DFT results

Task: estimate the HSE06 hybrid DFT result for ordered Na1.5Li0.5BF5 (No. 12).
Answer: calculated energy gap 9.07 eV

Q: What does r2SCAN+rVV10 give for ordered Ti0.5Zr0.5Se0.5Te1.5 (No. 156) (keeping the TiMoSeTe3 lattice)?
A: The calculated energy gap is 0.00 eV.

Task: estimate the DFT-LDA result for Hf3MgC (No. 221).
Answer: calculated energy gap 0.00 eV

Q: What does HSE06 hybrid DFT give for RhAl5 (P-62m)?
A: The calculated energy gap is 0.00 eV.

Q: What does DFT-LDA give for ScInNa2S4 (No. 164)?
A: The calculated energy gap is 1.61 eV.

Task: estimate the r2SCAN+rVV10 result for NiPtCo2Fe2 (No. 123).
Answer: calculated energy gap 0.00 eV

Q: What does B3LYP give for Pb2MgSe3 (No. 164) (biaxially strained by -1.2% in the (0001) plane)?
A: The calculated energy gap is 1.18 eV.

Task: estimate the HSE06 hybrid DFT result for Ba2PI (No. 164).
Answer: calculated energy gap 2.09 eV

As measured, unstrained SnNi3 (P63/mmc) has a band gap of 0 eV (metallic, no gap).
Task: estimate the HSEsol+SOC result for D019 SnNi3 (under uniaxial strain of +2.4% in the [1-100] direction).
Answer: calculated energy gap 0.00 eV

Q: What does r2SCAN meta-GGA give for Al2Ge2O7 (C2/m)?
A: The calculated energy gap is 4.50 eV.

Task: estimate the AK13 result for B2PSb (No. 160).
Answer: calculated energy gap 0.96 eV

Task: estimate the B1WC result for ordered Mg0.5Cd0.5S (No. 160) (under uniaxial strain of +1% in the [0001] direction).
Answer: calculated energy gap 2.82 eV

In experiments on MgSiN2 (wurtzite-type superstructure, orthorhombic, Pna21), the band gap is 5.6 eV (powder, X-ray absorption and emission spectroscopy).
Task: estimate the DFT-LDA result for MgSiN2 (No. 156).
Answer: calculated energy gap 1.84 eV

Task: estimate the HSE06 hybrid DFT result for GaZn2Nb (No. 123) (under uniaxial strain of -0.75% in the [100] direction).
Answer: calculated energy gap 0.00 eV

Q: What does DFT (PBEsol) give for ordered HgGe0.5Si0.5As2 (No. 121)?
A: The calculated energy gap is 0.00 eV.

Task: estimate the HISS+SOC result for Sr2ScTaO6 (I4/m).
Answer: calculated energy gap 5.80 eV

Q: What does HSE06+D3(BJ) give for ZnVSe2 (No. 115)?
A: The calculated energy gap is 0.00 eV.

Task: estimate the DSH result for Sr2AgO2I (R-3m).
Answer: calculated energy gap 4.64 eV

Q: What does HSE06 hybrid DFT give for Zn2PbBeS4 (No. 121) (keeping the BeHgZn2S4 lattice)?
A: The calculated energy gap is 1.26 eV.

Q: What does DFT-LDA give for B4CO4 (No. 82) (under 5 GPa pressure)?
A: The calculated energy gap is 5.31 eV.

Experimentally, unstrained SnMg2 (antifluorite, Fm-3m) has a band gap of 0.36 eV (0 K).
Q: What does TM give for SnMg2 (No. 194) (keeping the Mg2Ga lattice)?
A: The calculated energy gap is 0.00 eV.

Q: What does HSE06 hybrid DFT give for Ag3Mn3O4 (No. 166) (remark: not the ground state)?
A: The calculated energy gap is 0.00 eV.

Task: estimate the optB86b-vdW result for TiSn2Se4Te2 (No. 12) (under 3 GPa pressure).
Answer: calculated energy gap 0.00 eV

Task: estimate the HSE06 hybrid DFT result for ordered CuSn0.5Si0.5O3 (No. 25) (+1.5% shear deformation between [100] and [010]) (remark: not the ground state).
Answer: calculated energy gap 2.75 eV

Q: What does HSE06 hybrid DFT give for Nb2AlB6 (No. 191) (keeping the MgNb2B6 lattice)?
A: The calculated energy gap is 0.00 eV.

Q: What does GW (G₀W₀@PBEsol) give for CoRh3 (No. 221)?
A: The calculated energy gap is 0.00 eV.

Task: estimate the HSE06 hybrid DFT result for ordered Mg0.25Cd0.25Zn0.5O (No. 160).
Answer: calculated energy gap 2.01 eV

Q: What does HSE06 hybrid DFT give for AgRb3F4 (No. 71)?
A: The calculated energy gap is 3.97 eV.

Task: estimate the HSE06 hybrid DFT result for hexagonal WN (No. 187) (+3.6% shear deformation between [1-100] and [11-20]).
Answer: calculated energy gap 0.00 eV

Task: estimate the HISS result for Zr5Te (No. 65) (under 8 GPa pressure).
Answer: calculated energy gap 0.00 eV

Q: What does HSE06 hybrid DFT give for Ir2InPb (P4/mmm)?
A: The calculated energy gap is 0.00 eV.

Q: What does BEEF-vdW give for InScSb2Te6 (No. 160)?
A: The calculated energy gap is 0.00 eV.